CoNi15Zn4 in P4/mmm; DFT-r2SCAN; calculated electronic band gap 0.00 eV
Li6Sb2S7 in C2/m; DFT-HSE06; calculated electronic band gap 0.00 eV
LaMoO5 in P21/c; DFT-HSE06; calculated electronic band gap 3.73 eV
hexagonal LaPO4; DFT-HSE06; calculated electronic band gap 7.04 eV; vs measured: LaPO4 (P21/c): band gap = 8.7 eV
Rb2AuPuO6 in I4/mmm; DFT-HSE06; calculated electronic band gap 1.82 eV
Ba4OS3 in Pmm2; DFT-HSE06; calculated electronic band gap 3.09 eV
Ga2S3 in P21/c; DFT-r2SCAN; calculated electronic band gap 2.80 eV; vs measured: Ga2S3 (Cc): band gap = 3.2 eV
Y2Pd3ZnAl4 in P-4m2; DFT-r2SCAN; calculated electronic band gap 0.00 eV
AgIn5Se8 in C2; DFT-HSE06; calculated electronic band gap 1.07 eV; vs measured: AgIn5Se8 (P-42m): band gap = 1.1 eV (polycrystal, UV-vis absorption edge)
Cs2PtSe2 in Immm; DFT-HSE06; calculated electronic band gap 2.03 eV
Co2NiPd8 in C2/m; DFT-HSE06; calculated electronic band gap 0.00 eV
rhombohedral alite (Ca3SiO5); GW (G₀W₀@r2SCAN); calculated electronic band gap 6.21 eV
LiSrScBr6 in P-31c; DFT-HSE06; calculated electronic band gap 4.60 eV
Zr7Co2Au2 in Imm2; DFT-r2SCAN; calculated electronic band gap 0.00 eV
Ti2PdPtAl2 in P-6m2; DFT-r2SCAN; calculated electronic band gap 0.00 eV
AuCrO4 in P21/m; DFT-HSE06; calculated electronic band gap 1.09 eV
Ba2CuAu3Sb4 in P-4m2; r2SCAN+rVV10; calculated electronic band gap 0.00 eV
CaLaPt2 in Amm2; DFT-r2SCAN; calculated electronic band gap 0.00 eV
LiAg3HfTe4 in P-43m; DFT-HSE06; calculated electronic band gap 2.34 eV
Sc5Ge2Se2 in Cmce; DFT-r2SCAN; calculated electronic band gap 0.00 eV
Sc2InSe4 in Cmcm; DFT-HSE06; calculated electronic band gap 0.00 eV
TaO2 in I41/a; DFT-HSE06; calculated electronic band gap 1.37 eV; vs measured: TaO2 (P42/mnm): band gap = 0.3 eV (film, spectroscopic ellipsometry)
RbPu(CO3)2 in C2/c; DFT-HSE06; calculated electronic band gap 3.63 eV
CsK2CeF6 in R3; r2SCAN+U; calculated electronic band gap 2.17 eV